Relaxed structures from a DFT study of K on Si's site in SiC (F-43m)

They can include metastable forms and reference structures, such as a clean host or a free molecule. Learned potentials proposed many of the starting structures, and made any amorphous part.

A periodic cell (C36KSi35, charge +1), relaxed in DD-RSH-CAM with forces of up to 0.11 eV/Å left:
72
Lattice="0 -4.3567 8.7134 8.7134 0 4.3567 -4.3567 8.7134 0" pbc="T T T"
C -1.083 3.265 1.086
C 1.354 1.341 1.346
Si 2.242 -0.008 2.237
Si 0 2.235 2.228
Si -2.177 4.354 2.186
Si 2.18 4.367 2.182
Si 0.001 6.525 2.177
C 1.094 -1.09 3.266
C -1.083 1.098 3.252
C 3.313 1.095 3.31
C 1.108 3.302 3.296
C -1.088 5.445 3.267
C 3.262 5.459 3.275
C 1.091 7.624 3.27
Si 0.009 0.022 4.335
Si -2.175 2.181 4.348
Si 4.379 -0.001 4.378
Si 2.191 2.184 4.366
Si 6.477 2.244 4.363
Si 0 4.356 4.354
Si 4.339 4.378 4.364
Si -2.168 6.536 4.357
Si 2.122 6.484 4.356
C 3.273 -1.091 5.446
C 1.097 1.089 5.439
C -1.06 3.25 5.41
C -3.268 5.441 5.444
C 5.448 5.446 5.45
C 5.458 1.093 5.456
C 3.267 3.275 5.452
C 1.054 5.414 5.459
C 3.016 7.363 5.71
Si 0.008 -2.118 6.467
Si 2.186 0.003 6.524
Si 0.009 2.167 6.528
Si 4.355 2.19 6.54
Si 2.173 4.348 6.545
Si -2.129 4.356 6.476
Si -0.007 6.531 6.534
Si 6.487 0.008 6.591
Si 4.367 6.476 6.597
C -3.009 3.005 7.374
C 1.101 -1.103 7.617
C 5.405 -1.099 7.645
C -1.047 1.045 7.616
C 3.263 1.095 7.617
C 1.082 3.26 7.622
C 5.447 3.267 7.627
C -1.104 5.438 7.615
C 3.262 5.403 7.667
Si 6.524 -2.18 8.706
Si 2.236 -2.13 8.703
Si 0.023 -0.022 8.712
Si 4.348 0.008 8.703
Si -2.119 2.116 8.721
Si 2.169 2.172 8.709
Si -0.021 4.349 8.692
Si 4.358 4.333 8.734
C 5.396 -3.26 9.764
C 7.616 -1.05 9.752
C 3.291 -1.048 9.812
C 1.09 1.084 9.802
C 5.453 1.066 9.76
C -1.091 3.263 9.801
C 3.262 3.255 9.815
Si 4.349 2.123 10.843
Si 2.113 4.35 10.831
Si 4.351 -2.165 10.894
Si 6.536 0.009 10.878
C 7.348 -2.992 11.702
C 5.411 -1.041 11.972
K 8.69 -4.338 13.051

A periodic cell (C36KSi35, net moment 3 μB), relaxed in DD-RSH-CAM with forces of up to 0.12 eV/Å left:
72
Lattice="0 -4.3567 8.7134 8.7134 0 4.3567 -4.3567 8.7134 0" pbc="T T T"
C -1.081 3.265 1.084
C 1.349 1.336 1.34
Si 2.236 0.004 2.228
Si 0.014 2.232 2.22
Si -2.175 4.355 2.179
Si 2.185 4.373 2.187
Si 0.001 6.532 2.178
C -1.077 1.097 3.241
C 1.096 -1.091 3.262
C 3.313 1.1 3.311
C 1.109 3.31 3.299
C -1.087 5.444 3.266
C 3.261 5.466 3.278
C 1.09 7.627 3.273
Si 0.009 0.02 4.329
Si -2.169 2.175 4.338
Si 6.488 2.236 4.345
Si 4.376 0.004 4.377
K 8.7 0.002 4.353
Si 2.193 2.191 4.367
Si 0.001 4.354 4.354
Si 4.338 4.383 4.364
Si -2.173 6.533 4.356
Si 2.125 6.49 4.369
C 3.271 -1.092 5.446
C 1.1 1.086 5.434
C -1.06 3.245 5.4
C -3.27 5.438 5.444
C 5.462 1.092 5.454
C 3.271 3.279 5.457
C 1.049 5.416 5.463
C 5.448 5.449 5.45
C 3.018 7.366 5.708
Si -0.009 -2.131 6.477
Si 2.184 0.001 6.527
Si 0.011 2.167 6.523
Si 4.359 2.186 6.538
Si -2.136 4.342 6.479
Si 2.168 4.348 6.547
Si -0.016 6.526 6.539
Si 6.491 -0.004 6.585
Si 4.355 6.482 6.592
C -3.014 3.01 7.377
C 1.102 -1.105 7.614
C 5.396 -1.102 7.645
C -1.045 1.045 7.612
C 3.265 1.094 7.62
C 1.078 3.257 7.627
C 5.448 3.268 7.625
C -1.114 5.434 7.615
C 3.256 5.402 7.67
Si 6.516 -2.179 8.712
Si 2.229 -2.135 8.714
Si 0.023 -0.021 8.708
Si 4.35 0.004 8.708
Si -2.126 2.123 8.709
Si 2.173 2.174 8.713
Si 4.353 4.335 8.732
Si -0.026 4.351 8.692
C 7.622 -1.049 9.746
C 5.388 -3.264 9.765
C 3.292 -1.04 9.812
C 1.089 1.085 9.803
C 5.457 1.069 9.756
C -1.092 3.262 9.801
C 3.262 3.255 9.817
Si 4.361 2.128 10.848
Si 2.122 4.366 10.843
Si 4.354 -2.158 10.895
Si 6.538 0.005 10.874
C 7.366 -3.011 11.72
C 5.409 -1.032 11.978

A periodic cell (C36KSi35, charge -1), relaxed in DD-RSH-CAM:
72
Lattice="0 -4.3567 8.7134 8.7134 0 4.3567 -4.3567 8.7134 0" pbc="T T T"
C -1.083 3.276 1.084
C 1.276 1.273 1.271
Si 2.204 0.055 2.197
Si 0.049 2.208 2.174
Si -2.166 4.36 2.174
Si 2.181 4.369 2.184
Si 0.005 6.552 2.177
C -1.07 1.111 3.241
C 1.094 -1.075 3.262
C 3.317 1.094 3.314
C 1.097 3.318 3.297
C -1.09 5.464 3.263
C 3.259 5.475 3.282
C 1.094 7.64 3.276
Si 0.006 0.03 4.33
Si -2.159 2.18 4.335
Si 6.526 2.217 4.314
Si 0 4.364 4.343
K 4.327 8.483 4.331
Si 4.381 0.015 4.381
Si 2.193 2.196 4.35
Si 4.34 4.385 4.36
Si 2.101 6.487 4.369
Si -2.178 6.551 4.357
C 3.271 -1.082 5.449
C 1.107 1.098 5.433
C -1.055 3.257 5.399
C -3.273 5.452 5.443
C 5.442 5.462 5.45
C 5.467 1.104 5.457
C 3.268 3.284 5.455
C 1.039 5.415 5.47
C 2.972 7.334 5.758
Si 4.334 -2.178 6.549
Si -0.038 -2.147 6.516
Si 2.176 0.001 6.535
Si 0.012 2.169 6.52
Si 4.364 2.193 6.534
Si -2.128 4.367 6.467
Si 2.17 4.352 6.548
Si 6.485 0.018 6.599
Si 4.359 6.481 6.617
C -2.962 2.973 7.326
C 1.106 -1.1 7.618
C -1.036 1.043 7.611
C 3.261 1.108 7.617
C 1.078 3.263 7.623
C 5.454 3.276 7.625
C -1.115 5.441 7.618
C 5.398 -1.096 7.652
C 3.256 5.399 7.679
Si 6.52 -2.175 8.726
Si 0.029 -0.029 8.711
Si 4.341 0.009 8.708
Si -2.104 2.116 8.713
Si 2.172 2.187 8.719
Si 4.361 4.337 8.743
Si -0.029 4.36 8.694
Si 2.188 -2.163 8.753
C 7.634 -1.043 9.744
C 5.464 1.064 9.749
C 5.384 -3.265 9.761
C 3.293 -1.034 9.804
C 1.09 1.096 9.804
C -1.096 3.272 9.8
C 3.265 3.265 9.824
Si 4.359 2.117 10.828
Si 4.349 -2.156 10.896
Si 6.543 -0.006 10.876
Si 2.147 4.418 10.87
C 7.422 -3.048 11.774
C 5.404 -1.028 11.985

A periodic cell (C36KSi35, charge -2, net moment 1 μB), relaxed in DD-RSH-CAM:
72
Lattice="0 -4.3567 8.7134 8.7134 0 4.3567 -4.3567 8.7134 0" pbc="T T T"
C -1.072 3.255 1.087
C 1.32 1.282 1.309
Si 2.208 0.024 2.198
Si 0.067 2.193 2.201
Si -2.171 4.353 2.179
Si 2.194 4.369 2.199
Si 0.004 6.532 2.182
C -1.068 1.098 3.244
C 1.104 -1.096 3.272
C 3.323 1.082 3.321
C 1.106 3.312 3.305
C -1.083 5.44 3.27
C 3.261 5.463 3.286
C 1.102 7.623 3.282
Si 0.017 0.023 4.315
Si -2.157 2.164 4.346
Si 4.388 0.002 4.381
Si 2.198 2.185 4.36
Si 6.468 2.258 4.352
Si 0.007 4.35 4.364
Si 4.336 4.397 4.371
Si -2.174 6.529 4.358
Si 2.166 6.51 4.422
C 1.106 1.084 5.44
C -1.056 3.251 5.404
C 3.279 -1.098 5.451
C 5.478 1.086 5.46
C 3.274 3.273 5.462
C -3.266 5.429 5.454
C 1.044 5.406 5.463
C 5.454 5.438 5.459
C 3.079 7.399 5.673
Si 0.001 -2.11 6.452
Si 2.187 -0.01 6.534
Si 0.002 2.16 6.529
Si 4.369 2.178 6.542
Si -2.16 4.291 6.523
Si -0.01 6.515 6.549
Si 6.539 -0.052 6.566
Si 2.173 4.354 6.554
Si 4.335 6.513 6.562
C -3.056 3.044 7.438
C 1.108 -1.119 7.623
C 5.395 -1.093 7.644
C -1.038 1.035 7.63
C 3.266 1.09 7.622
C 1.082 3.251 7.63
C 5.456 3.26 7.632
C -1.112 5.428 7.617
C 3.276 5.391 7.678
Si 6.52 -2.18 8.691
Si 0.026 -0.029 8.709
Si 4.358 0 8.713
Si -2.161 2.152 8.687
Si 2.179 2.17 8.722
Si -0.041 4.343 8.69
Si 4.356 4.329 8.742
Si 2.212 -2.178 8.762
C 5.379 -3.262 9.75
C 7.619 -1.038 9.733
C 5.451 1.063 9.747
C 3.291 -1.035 9.805
C 1.095 1.078 9.809
C 3.27 3.247 9.83
C -1.084 3.253 9.807
Si 2.1 4.357 10.821
Si 4.337 -2.161 10.892
Si 6.537 0.021 10.873
Si 4.408 2.145 10.894
C 7.284 -2.926 11.635
C 5.396 -1.024 11.973
K 8.568 -4.216 12.941

A periodic cell (C36KSi35, charge -3), relaxed in DD-RSH-CAM with forces of up to 0.12 eV/Å left:
72
Lattice="0 -4.3567 8.7134 8.7134 0 4.3567 -4.3567 8.7134 0" pbc="T T T"
C -1.074 3.262 1.08
C 1.352 1.331 1.34
Si 2.217 0.043 2.208
Si 0.065 2.215 2.196
Si -2.173 4.356 2.164
Si 2.194 4.38 2.198
Si 0.001 6.549 2.181
C -1.065 1.103 3.23
C 1.095 -1.086 3.26
C 3.33 1.091 3.328
C 1.105 3.328 3.309
C -1.091 5.449 3.26
C 3.256 5.475 3.288
C 1.096 7.632 3.28
Si 0.009 0.027 4.314
Si -2.159 2.163 4.333
Si 6.507 2.22 4.302
Si 4.39 0.004 4.386
Si 2.195 2.192 4.358
Si -0.002 4.358 4.358
Si 4.333 4.398 4.362
Si -2.189 6.531 4.355
Si 2.145 6.515 4.419
C 3.267 -1.096 5.447
C 1.104 1.09 5.438
C -1.055 3.249 5.387
C -3.276 5.432 5.444
C 5.477 1.087 5.457
C 3.27 3.276 5.461
C 1.027 5.404 5.464
C 5.444 5.449 5.45
C 3.032 7.37 5.701
Si -0.05 -2.147 6.489
Si 2.176 -0.013 6.536
Si -0.003 2.164 6.523
Si 4.37 2.175 6.532
Si -2.167 4.293 6.5
Si 6.523 -0.051 6.567
Si 2.167 4.357 6.551
Si -0.023 6.517 6.55
Si 4.316 6.505 6.569
C -3.026 3.013 7.39
C 1.104 -1.118 7.622
C 5.384 -1.098 7.648
C -1.031 1.028 7.623
C 3.258 1.096 7.618
C 1.077 3.253 7.624
C 5.455 3.262 7.62
C -1.128 5.425 7.613
C 3.269 5.384 7.684
Si 6.517 -2.18 8.706
Si 0.031 -0.031 8.708
Si 4.354 0.002 8.708
Si -2.152 2.143 8.669
Si 2.179 2.183 8.725
Si 4.354 4.323 8.742
Si -0.043 4.351 8.688
Si 2.216 -2.16 8.76
C 5.373 -3.273 9.744
C 7.63 -1.034 9.728
C 5.454 1.056 9.734
C 3.297 -1.022 9.809
C 1.092 1.091 9.809
C -1.097 3.262 9.798
C 3.269 3.25 9.831
Si 4.353 -2.157 10.891
Si 6.537 0.007 10.869
Si 4.407 2.142 10.877
Si 2.138 4.407 10.859
C 7.357 -3 11.708
C 5.393 -1.018 11.984
K 8.693 -4.336 13.058

A periodic cell (C36KSi35, charge +3, net moment 2 μB), relaxed in DD-RSH-CAM with forces of up to 0.16 eV/Å left:
72
Lattice="0 -4.3567 8.7134 8.7134 0 4.3567 -4.3567 8.7134 0" pbc="T T T"
C -1.077 3.267 1.085
C 1.334 1.317 1.313
Si 2.248 -0.006 2.222
Si 0.014 2.233 2.223
Si -2.168 4.358 2.189
Si 0 6.522 2.167
C 1.101 -1.088 3.258
C -1.073 1.093 3.251
C 3.311 1.097 3.304
C 1.121 3.3 3.295
C -1.076 5.443 3.267
C 3.271 5.456 3.269
C 1.096 7.628 3.271
Si 0.026 0.019 4.337
Si -2.169 2.189 4.347
Si 0.005 4.35 4.345
Si 2.104 6.453 4.314
Si 4.373 0.003 4.375
K 8.54 -0.006 4.366
Si 2.197 2.183 4.368
Si 6.464 2.272 4.392
Si 4.338 4.377 4.378
Si -2.152 6.537 4.354
C 3.28 -1.09 5.442
C 1.105 1.083 5.435
C -1.048 3.256 5.415
C -3.256 5.441 5.441
C 5.45 5.452 5.449
C 5.466 1.092 5.451
C 3.274 3.274 5.458
C 1.078 5.425 5.487
C 2.939 7.294 5.774
Si 4.341 -2.18 6.537
Si 0.053 -2.102 6.451
Si 2.196 0.008 6.524
Si 0.018 2.163 6.526
Si 4.354 2.193 6.548
Si -2.122 4.356 6.486
Si 6.462 0.039 6.622
Si 2.176 4.328 6.555
Si 4.399 6.453 6.622
C -3.03 3.039 7.398
C 1.106 -1.099 7.617
C 5.408 -1.115 7.644
C -1.053 1.051 7.612
C 3.276 1.09 7.621
C 1.086 3.251 7.628
C 5.455 3.272 7.624
C -1.093 5.442 7.618
C 3.244 5.405 7.668
Si 6.519 -2.18 8.708
Si 2.237 -2.134 8.695
Si 0.025 -0.012 8.705
Si 4.353 0.017 8.716
Si -2.118 2.127 8.718
Si 2.174 2.163 8.706
Si -0.016 4.339 8.688
Si 4.372 4.332 8.735
C 5.406 -3.237 9.778
C 3.289 -1.053 9.806
C 7.598 -1.059 9.756
C 1.093 1.082 9.801
C 5.463 1.08 9.761
C -1.082 3.263 9.798
C 3.267 3.256 9.811
Si 4.361 2.127 10.842
Si 2.101 4.316 10.806
Si 4.339 -2.16 10.894
Si 2.182 0.007 10.885
Si 6.538 0.022 10.877
C 7.299 -2.936 11.645
C 5.414 -1.04 11.952

A periodic cell (C36KSi35, charge +2, net moment 3 μB), relaxed in DD-RSH-CAM:
72
Lattice="0 -4.3567 8.7134 8.7134 0 4.3567 -4.3567 8.7134 0" pbc="T T T"
C -1.078 3.26 1.09
C 1.342 1.316 1.333
Si 2.244 -0.016 2.233
Si 0.011 2.227 2.235
Si -2.176 4.354 2.196
Si 2.182 4.365 2.186
Si 0.001 6.517 2.182
C 1.103 -1.094 3.271
C -1.079 1.094 3.255
C 3.312 1.097 3.305
C 1.114 3.297 3.298
C -1.082 5.436 3.274
C 3.265 5.455 3.277
C 1.095 7.623 3.277
Si 0.025 0.024 4.332
Si -2.172 2.178 4.349
Si 4.374 0.001 4.378
Si 2.197 2.186 4.372
Si 6.453 2.27 4.399
Si 0.007 4.349 4.362
Si 4.337 4.381 4.38
Si -2.16 6.532 4.359
Si 2.131 6.479 4.367
C 3.277 -1.095 5.446
C 1.106 1.082 5.44
C -1.059 3.244 5.415
C 5.463 1.09 5.456
C 3.275 3.273 5.461
C -3.267 5.434 5.452
C 1.061 5.413 5.466
C 5.453 5.442 5.458
C 3.043 7.382 5.695
Si 0.038 -2.092 6.44
Si 2.194 0.001 6.527
Si 0.014 2.161 6.528
Si -2.121 4.344 6.485
Si -0.004 6.529 6.535
Si 6.497 0.006 6.594
Si 4.354 2.185 6.55
Si 2.173 4.342 6.552
Si 4.375 6.481 6.598
C -3.024 3.015 7.397
C 1.098 -1.11 7.622
C 5.409 -1.099 7.637
C -1.052 1.045 7.617
C 3.269 1.084 7.625
C 1.085 3.25 7.63
C 5.448 3.265 7.632
C -1.098 5.436 7.621
C 3.262 5.407 7.665
Si 6.521 -2.177 8.691
Si 2.24 -2.138 8.707
Si 0.022 -0.018 8.711
Si 4.355 0.001 8.71
Si -2.122 2.116 8.728
Si 2.171 2.16 8.711
Si -0.021 4.332 8.69
Si 4.356 4.334 8.731
C 7.596 -1.053 9.749
C 5.401 -3.238 9.77
C 3.284 -1.052 9.812
C 1.089 1.078 9.807
C 5.454 1.072 9.762
C -1.084 3.256 9.807
C 3.265 3.254 9.819
Si 2.088 4.313 10.808
Si 4.339 -2.16 10.892
Si 6.536 0.021 10.873
Si 4.352 2.117 10.85
C 7.273 -2.923 11.633
C 5.414 -1.042 11.952
K 8.61 -4.247 12.958

A periodic cell (C36KSi35, charge +1, net moment 4 μB), relaxed in DD-RSH-CAM with forces of up to 0.16 eV/Å left:
72
Lattice="0 -4.3567 8.7134 8.7134 0 4.3567 -4.3567 8.7134 0" pbc="T T T"
C -1.081 3.266 1.084
C 1.355 1.345 1.346
Si 2.248 -0.002 2.239
Si 0.006 2.244 2.231
Si -2.176 4.358 2.183
Si 2.183 4.376 2.186
Si 0 6.53 2.179
C -1.075 1.095 3.24
C 1.094 -1.088 3.259
C 3.313 1.104 3.31
C 1.114 3.307 3.299
C -1.087 5.444 3.267
C 3.262 5.47 3.28
C 1.092 7.629 3.275
Si 0.009 0.021 4.333
Si -2.171 2.175 4.338
Si 4.374 0.003 4.379
Si 2.195 2.191 4.371
Si 6.477 2.248 4.359
Si 0.002 4.355 4.357
Si 4.338 4.38 4.364
Si -2.172 6.534 4.355
Si 2.113 6.481 4.362
C 3.269 -1.092 5.444
C 1.102 1.085 5.434
C -1.059 3.242 5.404
C -3.271 5.436 5.445
C 5.445 5.452 5.448
C 5.464 1.092 5.453
C 3.273 3.278 5.458
C 1.049 5.413 5.468
C 3.012 7.365 5.71
Si 4.339 -2.185 6.537
Si 0.005 -2.119 6.465
Si 2.184 0.002 6.527
Si 0.014 2.164 6.523
Si 4.356 2.185 6.54
Si 2.167 4.343 6.549
Si -2.125 4.35 6.468
Si 6.481 0.005 6.595
Si 4.361 6.473 6.602
C -3.009 3.003 7.367
C 1.098 -1.107 7.619
C 5.4 -1.104 7.643
C -1.047 1.044 7.608
C 3.264 1.091 7.621
C 1.078 3.255 7.628
C 5.449 3.268 7.624
C -1.115 5.433 7.618
C 3.253 5.402 7.667
Si 6.516 -2.18 8.709
Si 2.24 -2.124 8.706
Si 0.023 -0.017 8.709
Si 4.352 0.005 8.707
Si -2.116 2.111 8.715
Si 2.172 2.172 8.711
Si -0.023 4.349 8.692
Si 4.354 4.334 8.728
C 7.617 -1.055 9.746
C 5.391 -3.26 9.766
C 3.289 -1.042 9.816
C 1.088 1.087 9.804
C 5.459 1.067 9.755
C -1.095 3.263 9.799
C 3.264 3.258 9.819
Si 4.351 2.117 10.836
Si 2.11 4.354 10.83
Si 4.354 -2.158 10.894
Si 6.538 0.004 10.871
C 7.358 -3.002 11.712
C 5.412 -1.035 11.973
K 8.705 -4.35 13.062
